First-principles data

rVV10 run on Pb2TiSnO6 (P4mm) finished: mean electron effective mass = 0.47 electron masses
TPSS run on CuInClBr (Amm2) finished: mean electron effective mass = 0.36 electron masses
DFT (PBE) run on TiWO5 (I4mm), keeping the SnWO5 lattice (remark: doubtful) finished: mean electron effective mass = 0.41 electron masses
vdW-DF-cx run on PbSrHfSnO6 (Pmmm) finished: mean electron effective mass = 0.46 electron masses
r2SCAN meta-GGA run on ScTaO2S2 (R-3m) (remark: doubtful: the gap is so narrow that the bands may be inverted) finished: mean electron effective mass = 1.31 electron masses
mBJ run on ordered Ba0.5Ca0.5HfO3 (P4/mmm), keeping the BaCaTi2O6 lattice finished: mean electron effective mass = 0.52 electron masses
PBE+D3 run on Cu2InAlO4 (P-6m2) (remark: doubtful: the differences between the cells may be largely numerical noise or rounding) finished: mean electron effective mass = 0.60 electron masses
DFT-LDA run on PbAl2HfO6 (Imm2) finished: mean electron effective mass = 0.98 electron masses
DFT (PBE) run on MgLaScO4 (I4mm) finished: mean electron effective mass = 0.68 electron masses
DFT (PBE) run on ordered CdS0.75Se0.25 (P-43m) finished: mean electron effective mass = 0.10 electron masses
PBEsol+D3 run on CdZnS2 (P3m1), +1.5% biaxial strain in the (11-20) plane finished: mean electron effective mass = 0.14 electron masses
DFT (PBEsol) run on ordered CdSn0.5Si0.5O3 (R3), ε_biax = -1.2% in the (10-10) plane finished: mean electron effective mass = 0.22 electron masses
DFT (PBEsol) run on antiferrodistortive strontium titanium trioxide, uniaxial strain ε = -1.5% along [001] finished: mean electron effective mass = 0.56 electron masses [expt.: unstrained SrTiO3 (I4/mcm): electron mass = 1.5 m_e (single crystal, quantum oscillations)]
LDA (VWN) run on Sc3InAl2N6 (P3m1) finished: mean electron effective mass = 0.39 electron masses
DFT (PBEsol) run on LiAlTi2O6 (Pmm2) (remark: doubtful) finished: mean electron effective mass = 2.99 electron masses
MS2 run on GeS (germanium(II) sulfide), atomically thin sheet finished: mean electron effective mass = 0.35 electron masses
DFT (PBE) run on CdIn2Se2Te2 (C2), +3% [100] uniaxial strain, lateral dimensions fixed finished: mean electron effective mass = 0.11 electron masses
WC run on In2GaP3 (I-4m2), ε_biax = -3% in the (110) plane finished: mean electron effective mass = 0.08 electron masses
r2SCAN meta-GGA run on YPbPI2 (P-6m2) finished: mean electron effective mass = 1.05 electron masses
r2SCAN meta-GGA run on ordered CsPbCl0.5Br2.5 (Fmm2), ε_biax = -2.4% in the (010) plane finished: mean electron effective mass = 0.26 electron masses
DFT (PBE) run on ordered Hf0.25Zr0.25Ti0.5O2 (C222), +1.6% [001] uniaxial strain, lateral dimensions fixed (remark: doubtful) finished: mean electron effective mass = 0.76 electron masses
DFT (PBEsol) run on ordered K0.5Li0.5NbSe2 (P-3m1) finished: mean electron effective mass = 0.78 electron masses
DFT (PBE) run on ordered Sc0.2In0.4Al0.4N (R3m) finished: mean electron effective mass = 0.20 electron masses
vdW-DF-cx run on Pb2ZrSnO6 (Pmm2) finished: mean electron effective mass = 0.37 electron masses
r2SCAN meta-GGA run on ordered In0.5Al0.25Ga0.25Sb0.75As0.25 (Amm2) (remark: doubtful: the gap is so narrow that the bands may be inverted) finished: mean electron effective mass = 0.05 electron masses
LAK run on In2Al2P3As (R3m) finished: mean electron effective mass = 0.32 electron masses
DFT (PBE) run on cubic potassium tetrahydridoborate (F-43m), uniaxial strain ε = -1% along [110] (remark: doubtful) finished: mean electron effective mass = 0.69 electron masses
r2SCAN meta-GGA run on Ta2O5 (ditantalum pentoxide) (Cm) finished: mean electron effective mass = 2.32 electron masses
DFT-LDA run on ordered W0.25Mo0.75Se0.75Te1.25 (P3m1) finished: mean electron effective mass = 0.47 electron masses
DFT-LDA run on cubic CaTiO3 (Pm-3m) finished: mean electron effective mass = 0.53 electron masses
GLLB-SC run on MoSSe (P-6m2), ε_biax = +3% in the (0001) plane (remark: doubtful: the gap is so narrow that the bands may be inverted) finished: mean electron effective mass = 0.54 electron masses
DFT (PBE) run on Sr2CaZr2O7 (I4mm), keeping the Sr2CaTi2O7 lattice finished: mean electron effective mass = 0.48 electron masses